Task: estimate the DFT-HSE06 result for tetragonal CdIn2Se4 (cadmium indium selenide) (P-42m).
Answer: calculated band gap 1.82 eV
When it is measured, the band gap is 1.55 eV (photocurrent spectral response in a photoelectrochemical cell).

Task: estimate the DFT-HSE06 result for rhombohedral Pr2MgGeO6 (R-3) (remark: 4f levels left out).
Answer: calculated band gap 6.15 eV

Q: What does r2SCAN+U give for tetragonal FeOF (P42/m)?
A: The calculated band gap is 2.73 eV.

Q: What does r2SCAN+rVV10 give for tetragonal LuCuAsO (P4/nmm)?
A: The calculated band gap is 0.00 eV.

Q: What does DD-r2SCANH with spin-orbit coupling give for trigonal ordered CuGa0.5Al0.5O2 (P-3m1)?
A: The calculated band gap is 3.32 eV.
In the lab, CuGa0.5Al0.5O2 (alloy, R-3m) shows a band gap of 2.84 eV (optical absorption).

Q: What does PBE0 give for La2Si3O9 (P63/m)?
A: The calculated band gap is 7.01 eV.

Task: estimate the DFT-HSE06 result for monoclinic K3ThF7 (potassium thorium fluoride) (Cm).
Answer: calculated band gap 8.17 eV

Task: estimate the DFT-HSE06 result for monoclinic HfMoSb4 (hafnium molybdenum antimonide) (Cm).
Answer: calculated band gap 0.00 eV

Task: estimate the DFT-r2SCAN result for Dy4AlS2 (Cmcm) (remark: 4f levels left out).
Answer: calculated band gap 0.00 eV

Q: What does r2SCAN+D4 give for GeH4 (P212121)?
A: The calculated band gap is 6.49 eV.

Q: What does r2SCANh give for CaAl2O4 (P21)?
A: The calculated band gap is 5.86 eV.

Q: What does DFT-HSE06 give for wurtz-stannite Ag2CdGeS4?
A: The calculated band gap is 1.77 eV.
In the lab, Ag2CdGeS4 (orthorhombic, Pna2_1, Pna21) shows a band gap of 2.32 eV.